HSEsol predicts that α-Ga2O3 in R-3c (+3% biaxial strain in the (10-10) plane, other dimensions held) has a calculated smallest valence-to-conduction band gap at the same k-point of 3.932 eV. When unstrained Ga2O3 (α (corundum), R-3c) is measured, the smallest direct gap is 5.3 eV. DFT (PBEsol) predicts that Sc2Se3 in Pnma (remark: doubtful: the gap is so narrow that the bands may be crossed or inverted) has a calculated smallest valence-to-conduction band gap at the same k-point of 0.069 eV. In experiments on Sc2Se3 (Fddd), the band gap is 2.13 eV. DFT (PBEsol) gives Ga2AlN3 in I-4m2, #119 (-0.8% uniaxial strain along [110]) a calculated smallest valence-to-conduction band gap at the same k-point of 2.393 eV. Experimentally, Ga2AlN3 (alloy, P63mc) has a band gap of 4.09 eV (film, photoluminescence peak). HSE06 hybrid DFT predicts that NaTlSe2 in R3m (on the lattice of NaInSe2) has a calculated smallest valence-to-conduction band gap at the same k-point of 0.827 eV. SOGGA11-X gives InGaAsP in P-4m2, #115 a calculated smallest valence-to-conduction band gap at the same k-point of 2.814 eV. rVV10 predicts that HfZrTiS6 in Cm has a calculated smallest valence-to-conduction band gap at the same k-point of 0.427 eV. SCAN predicts that Sc2InN3 in I4/mmm, #139 (+1.5% biaxial strain in the (001) plane) has a calculated smallest valence-to-conduction band gap at the same k-point of 0.993 eV. GW (G0W0 from HSE06) gives wurtzite InAs in P63mc (-0.8% uniaxial strain along [0001]) a calculated smallest valence-to-conduction band gap at the same k-point of 0.593 eV. As measured, InAs (wurtzite, P63mc) has a band gap of 0.44 eV (nanostructure, 300 K, polarized photocurrent spectroscopy). DFT (PBEsol) predicts that ZnTiF6 in Fm-3m, #225 (+1.5% biaxial strain in the (001) plane) has a calculated smallest valence-to-conduction band gap at the same k-point of 4.423 eV. HSE06 hybrid DFT gives Cd2OS in P3m1, #156 a calculated smallest valence-to-conduction band gap at the same k-point of 0.586 eV. r2SCAN meta-GGA gives AlNbO4 in Cmmm, #65 (-1.5% uniaxial strain along [100]) a calculated smallest valence-to-conduction band gap at the same k-point of 1.911 eV. rVV10 predicts that Hf3S2Se3Te in Cm, #8 (remark: doubtful: the gap is so narrow that the bands may be crossed or inverted) has a calculated smallest valence-to-conduction band gap at the same k-point of 0.217 eV. GW (G0W0 from r2SCAN) gives GaAlSeS in P3m1, #156 (-3% biaxial strain in the (0001) plane) a calculated smallest valence-to-conduction band gap at the same k-point of 3.649 eV. BLYP gives CdGa2Te4 in P-42m, #111 a calculated smallest valence-to-conduction band gap at the same k-point of 0.618 eV. DFT-LDA predicts that Zn2Ga2O5 in R3m, #160 (-1.5% biaxial strain in the (10-10) plane) has a calculated smallest valence-to-conduction band gap at the same k-point of 1.161 eV. GW (G0W0 from HSE06) gives Na2PbGeCl6 in R3, #146 a calculated smallest valence-to-conduction band gap at the same k-point of 6.077 eV. HSEsol predicts that SrTa2O6 in P4/mmm, #123 has a calculated smallest valence-to-conduction band gap at the same k-point of 4.067 eV. In experiments on SrTa2O6 (orthorhombic, Pnma), the band gap is 4.4 eV. rMGGAC predicts that ZnAu2GeS2Se2 in C2, #5 has a calculated smallest valence-to-conduction band gap at the same k-point of 1.028 eV. HSE06 hybrid DFT gives GaAl3N4 in P-43m, #215 a calculated smallest valence-to-conduction band gap at the same k-point of 4.657 eV. Experiment gives GaAl3N4 (alloy, P63mc) a band gap of 5.2 eV (film, doped, 295 K, photoluminescence). DFT-LDA predicts that RbBe2F5 in C2, #5 (+1.5% shear strain between [010] and [100]) has a calculated smallest valence-to-conduction band gap at the same k-point of 6.909 eV. HSEsol gives CdInGaSe2Te2 in C2, #5 (at 2 GPa) a calculated smallest valence-to-conduction band gap at the same k-point of 1.812 eV. rev-vdW-DF2 predicts that Be2Cd3Se5 in R3m, #160 (on the lattice of Be2Zn3Se5) has a calculated smallest valence-to-conduction band gap at the same k-point of 1.174 eV. DFT-LDA predicts that Hf2PtS6 in P-3m1, #164 (+1% uniaxial strain along [11-20]) has a calculated smallest valence-to-conduction band gap at the same k-point of 1.335 eV. r2SCAN+rVV10 predicts that Cd3S2Se in C2/c, #15 has a calculated smallest valence-to-conduction band gap at the same k-point of 0.311 eV. HSE06 hybrid DFT predicts that BeAg2PbO4 in I-4 (remark: doubtful) has a calculated smallest valence-to-conduction band gap at the same k-point of 0.813 eV. HISS predicts that Cu2CdHfSe2Te2 in Fmm2, #42 (+0.5% biaxial strain in the (001) plane) has a calculated smallest valence-to-conduction band gap at the same k-point of 2.057 eV. r2SCAN+rVV10 gives GaAl7Sb8 in P3m1, #156 a calculated smallest valence-to-conduction band gap at the same k-point of 0.922 eV. DFT-LDA predicts that MgZnSSe in R3m, #160 (+3% biaxial strain in the (10-10) plane) has a calculated smallest valence-to-conduction band gap at the same k-point of 1.186 eV. HSE06 hybrid DFT gives Li2RaSiSe4 in I-42m, #121 a calculated smallest valence-to-conduction band gap at the same k-point of 2.999 eV and a directionally averaged hole effective mass (harmonic mean) of 0.785 m0. LDA (VWN) predicts that YNbO4 in P2/c, #13 has a calculated smallest valence-to-conduction band gap at the same k-point of 3.727 eV. Experiment gives YNbO4 (C2/c) a band gap of 4.1 eV (powder, absorption edge and luminescence excitation). DFT (PBEsol) gives CuAu-ordered CuGaS2 in P-4m2 (on the lattice of CuAlS2) a calculated smallest valence-to-conduction band gap at the same k-point of 0.577 eV. As measured, unstrained CuGaS2 (I-42d) has a band gap of 2.4 eV. HISS predicts that CdZnS2 in R3m, #160 (+1.5% shear strain between [0001] and [11-20]) has a calculated smallest valence-to-conduction band gap at the same k-point of 2.914 eV, a total energy per atom referenced to zero strain of 0.338 meV atom⁻¹ and a shear stress component of 0.325 GPa.